Formula & Symmetry & Theory & Remark & Result & expt. \\
\hline
DyCo12B6 & R-3m, #166 & DFT-r2SCAN & 4f moments left out & highest magnetic moment on any atom 1.35 Bohr magnetons; magnetisation μ_0M 0.60 T; abs((N_↑ − N_↓)/(N_↑ + N_↓)) at E_F 30 %; lowest energy among non-FM spin configurations, referenced to FM 5 meV per magnetic atom & saturation moment per atom = 0.311 μB (4 K, at 2 T) \\
beta-Cu2V2O7 & C2/c & DFT-r2SCAN & - & highest magnetic moment on any atom 0.66 Bohr magnetons; magnetisation μ_0M 0.00 T; lowest energy among non-FM spin configurations, referenced to FM -17 meV per magnetic atom & Cu2V2O7 (Fdd2): ordered moment = 0.84 μB (for Cu, 5 K, neutron powder diffraction) \\
Fe5Ge & P-3m1, #164 & DFT-r2SCAN & - & highest magnetic moment on any atom 2.79 Bohr magnetons; magnetisation μ_0M 2.09 T; abs((N_↑ − N_↓)/(N_↑ + N_↓)) at E_F 48 %; lowest energy among non-FM spin configurations, referenced to FM 65 meV per magnetic atom & - \\
Cr3B2 & P4/mbm & DFT-r2SCAN & - & highest magnetic moment on any atom 1.08 Bohr magnetons; magnetisation μ_0M 0.00 T; abs((N_↑ − N_↓)/(N_↑ + N_↓)) at E_F 0.00 %; lowest energy among non-FM spin configurations, referenced to FM -10 meV per magnetic atom & - \\
FeNi8 & I4/mmm, #139 & DFT-r2SCAN & - & highest magnetic moment on any atom 3.11 Bohr magnetons; magnetisation μ_0M 1.05 T; abs((N_↑ − N_↓)/(N_↑ + N_↓)) at E_F 58 %; lowest energy among non-FM spin configurations, referenced to FM 57 meV per magnetic atom & - \\
BaY2NiO5 & Immm, #71 & r2SCAN+U & - & highest magnetic moment on any atom 1.61 Bohr magnetons; magnetisation μ_0M 0.00 T; lowest energy among non-FM spin configurations, referenced to FM -57 meV per magnetic atom & - \\
FeCoNi3 & Cmcm, #63 & DFT-r2SCAN & - & highest magnetic moment on any atom 3.07 Bohr magnetons; magnetisation μ_0M 1.49 T; abs((N_↑ − N_↓)/(N_↑ + N_↓)) at E_F 56 %; lowest energy among non-FM spin configurations, referenced to FM 38 meV per magnetic atom & - \\
Ti2VO5 & Cmcm, #63 & r2SCAN+U & - & highest magnetic moment on any atom 1.80 Bohr magnetons; magnetisation μ_0M 0.38 T; abs((N_↑ − N_↓)/(N_↑ + N_↓)) at E_F 100 %; lowest energy among non-FM spin configurations, referenced to FM 26 meV per magnetic atom & - \\
CoHf6N4 & Cmcm, #63 & r2SCAN+rVV10 & - & highest magnetic moment on any atom 0.77 Bohr magnetons; magnetisation μ_0M 0.00 T; abs((N_↑ − N_↓)/(N_↑ + N_↓)) at E_F 0.00 %; lowest energy among non-FM spin configurations, referenced to FM -4 meV per magnetic atom & - \\
FeCo5 & Cmmm, #65 & DFT-r2SCAN & - & highest magnetic moment on any atom 2.95 Bohr magnetons; magnetisation μ_0M 2.09 T; abs((N_↑ − N_↓)/(N_↑ + N_↓)) at E_F 56 %; lowest energy among non-FM spin configurations, referenced to FM 155 meV per magnetic atom & - \\
NaCrO(AsO4) & C2/c & r2SCANh & the magnetic order is undecided & highest magnetic moment on any atom 1.76 Bohr magnetons; magnetisation μ_0M 0.26 T & - \\
FeIrBr6 & C2 & r2SCAN+U+rVV10 & - & highest magnetic moment on any atom 3.98 Bohr magnetons; magnetisation μ_0M 0.00 T; lowest energy among non-FM spin configurations, referenced to FM -6 meV per magnetic atom & - \\
W6Fe6C & Fd-3m, #227 & DFT-r2SCAN & - & highest magnetic moment on any atom 2.59 Bohr magnetons; magnetisation μ_0M 0.98 T; abs((N_↑ − N_↓)/(N_↑ + N_↓)) at E_F 17 %; lowest energy among non-FM spin configurations, referenced to FM 104 meV per magnetic atom & - \\
YS & Pm-3m, #221 & DFT-r2SCAN & - & highest magnetic moment on any atom 0.37 Bohr magnetons; magnetisation μ_0M 0.20 T; abs((N_↑ − N_↓)/(N_↑ + N_↓)) at E_F 5 %; lowest energy among non-FM spin configurations, referenced to FM 7 meV per magnetic atom & - \\
MnZrO3 & R-3, #148 & DFT-r2SCAN & - & highest magnetic moment on any atom 4.16 Bohr magnetons; magnetisation μ_0M 0.00 T; lowest energy among non-FM spin configurations, referenced to FM -18 meV per magnetic atom & - \\
Co7Al3 & P4/mmm & DFT-r2SCAN & the magnetic order is undecided & highest magnetic moment on any atom 2.09 Bohr magnetons; magnetisation μ_0M 0.91 T; abs((N_↑ − N_↓)/(N_↑ + N_↓)) at E_F 53 %; lowest energy among non-FM spin configurations, referenced to FM 1 meV per magnetic atom & - \\